Simulation summary

zinc-blende GaSb in F-43m by DFT-PBEsol → unit-cell edge length a 6.112 Å, crystal density 5.570 g cm⁻³, average nearest-neighbor distance 2.647 Å, min. Sb–1NN distance 2.647 Å, maximum distance from Sb to its first-shell neighbors 2.647 Å [experiment: a = 6.09 Å (single crystal, 300 K), density = 5.62 g/cm³ (298 K)]
LiIrIn2 in Fm-3m by PET-OMAD-S (machine-learned potential) → volume per atom 16.7 A^3/atom [experiment: volume = 16.88 Å³/atom (diffraction)]
ordered AlP0.5As0.5 in R3m by PET-OMAD-S (machine-learned potential) → volume per atom 21.6 A^3/atom
Sr-Zn compound SrZn5 in P6/mmm by DFT-PBEsol → volume per atom 17.7 A^3/atom [experiment: SrZn5 (Pnma): volume = 19.59 Å³/atom (diffraction)]
B2 CuPd in Pm-3m, -2% [110] uniaxial strain by DFT-r2SCAN → lowest zone-centre optic mode frequency (negative when imaginary) 205.7 1/cm
Cu-Al compound Cu2Al3 in P-3m1 by DFT-PBEsol → bulk resistivity at room temperature 7.4 uOhm cm
wurtzite ZnO in P63mc, +1.5% uniaxial strain along [0001] by DFT-PBEsol → K_0 143 GPa [experiment: unstrained ZnO (zincite, P63mc): bulk modulus = 142.6 GPa (single crystal, 298 K, adiabatic, constant electric field)]
zinc blende CSi, +2% [110] uniaxial strain by DFT-PBEsol → crystal density 3.179 g cm⁻³, average nearest-neighbor distance 1.888 Å, min. C–1NN distance 1.888 Å, maximum distance from C to its first-shell neighbors 1.902 Å, mean transverse normal strain -0.319 % [experiment: unstrained CSi (β, F-43m): density = 3.22 g/cm³ (X-ray density)]
WMo3 in P4/mmm, on the lattice of NbMo3 by DFT (LDA) → DOS near E_F (about ±0.2 eV) 0.585 states/eV per atom, average Fermi velocity 5.943 10⁵ m/s
AuPdSbSn in P3m1 by SevenNet-l3i5 (machine-learned potential) → heat of formation -0.31 eV/atom
elpasolite F6K2NaSc by DFT-HSE06 → calculated minimum direct band gap 9.135 eV
Cd2HgSeTe2 in I-4m2 by DFT-r2SCAN → volume per atom 33.2 A^3/atom
rock salt PbSe in Fm-3m by DFT-PBEsol (remark: without LO-TO splitting) → top zone-centre optical mode 51 1/cm [experiment: zone-centre TO phonon = 44 cm⁻¹ (300 K)]
δ-HfN, +1% equibiaxial strain in (001) by SevenNet-0 (machine-learned potential) (remark: without LO-TO splitting) → top zone-centre optical mode 358 1/cm
magnesium lead sulfide (Mg3PbS4) in Pm-3m by PET-OMAD-S (machine-learned potential) → K_0 67 GPa
gallium indium phosphide (GaIn2P3) in P3m1 by PET-MAD-S 1.6 (machine-learned potential) → volume per atom 23.9 A^3/atom
zinc blende AlP in F-43m by DFT-PBEsol → Tr(κ_L)/3 at 300 K 86.18 W/(m·K), average κ_L at 300 K (isotopically pure) 86.18 W/(m·K) [experiment: thermal conductivity = 92 W/(m K) (cubic)]
Li-Rh-Al compound LiRhAl2 in Fm-3m, fixed LiRhGa2 cell by rSCAN → DOS near E_F (about ±0.2 eV) 0.351 states/eV per atom, average Fermi velocity 8.499 10⁵ m/s
CNNbTa in P3m1 by DFT-r2SCAN → volume per atom 11.3 A^3/atom
B4C3 in R-3m by DFT-PBEsol → volume per atom 6.3 A^3/atom
Ti-Ta-Co compound TiTaCo6 in P-6m2 by SevenNet-l3i5 (machine-learned potential) → K_0 218 GPa
wurtzite MgS in P63mc by PET-OMat-S (machine-learned potential) → lowest zone-centre optic mode frequency (negative when imaginary) 86.95 1/cm, Tr(κ_L)/3 at 300 K 33.62 W/(m·K), lattice thermal conductivity κ_⊥ (normal to c) at 300 K 32.77 W/(m·K), c-axis lattice thermal conductivity at 300 K 35.32 W/(m·K), average κ_L at 300 K (isotopically pure) 35.29 W/(m·K)
Y-Ti-Sn compound YTiSn in P4/nmm, fixed YTiGe cell by DFT-PBEsol → DOS near E_F (about ±0.2 eV) 1.083 states/eV per atom, direction-averaged Drude plasma frequency 3.007 eV, intraband plasma frequency ω_p (E ∥ ab) 3.457 eV, c-axis Drude plasma frequency 1.795 eV, direction-averaged ρλ 14.98 10⁻¹⁶ Ω m², in-plane ρλ product 11.35 10⁻¹⁶ Ω m²
AuCu3-type In3Sc in Pm-3m by DFT-PBEsol → heat of formation -0.37 eV/atom